crystal  symmetry  system  theory  remark  top zone-centre optical mode [1/cm]  experimental value
Ni2Co3Pd  P-6m2  -1% biaxial strain in the (11-20) plane  EAM (force field)  without LO-TO splitting  315  -
InAl3Sb4  No. 156  +3% biaxial strain in the (11-20) plane  PET-OMat-S (machine-learned potential)  without LO-TO splitting  290  -
Al3B2P3As2  No. 160  -  HSEsol  without LO-TO splitting  765  -
Mn2CoAl  F-43m  -  N12  doubtful; without LO-TO splitting  434  -
Cu4SnBi  No. 216  -  WC  without LO-TO splitting  235  -
CO2  No. 5  -3% biaxial strain in the (001) plane  r2SCAN  without LO-TO splitting  1356  CO2 (alpha-CO2 (cubic), Pa-3): highest zone-centre phonon = 2344 cm⁻¹ (film, 65 K, infrared transmission spectroscopy)
RbKZn2P2  No. 164  -  r2SCAN  without LO-TO splitting  319  -
La2InGa  No. 123  -  PBEsol  without LO-TO splitting  120  -
TiAl  No. 194  -  r2SCAN  without LO-TO splitting  356  -
CsSnGaF6  No. 1  -1.2% uniaxial strain along [001]  CAM-B3LYP  doubtful: this method may have relaxed the cell to another structure than the given one; without LO-TO splitting  575  -
YAg2Zn2  I4/mmm  -1.2% biaxial strain in the (110) plane  PBEsol  without LO-TO splitting  251  -
Ga4P3As  Pmm2  -  PBEsol  without LO-TO splitting  373  -
Ti2PdRhZn2In2  No. 115  -  r2SCAN  without LO-TO splitting  246  -
Ti2Co3Al  No. 166  -  PET-OMat-S (machine-learned potential)  without LO-TO splitting  508  -
rock-salt YN  No. 225  +3.6% shear strain between [001] and [110]  HSE06  without LO-TO splitting  207  -
half-Heusler ScRhTe  -  +0.75% biaxial strain in the (001) plane  rev-vdW-DF2  without LO-TO splitting  215  -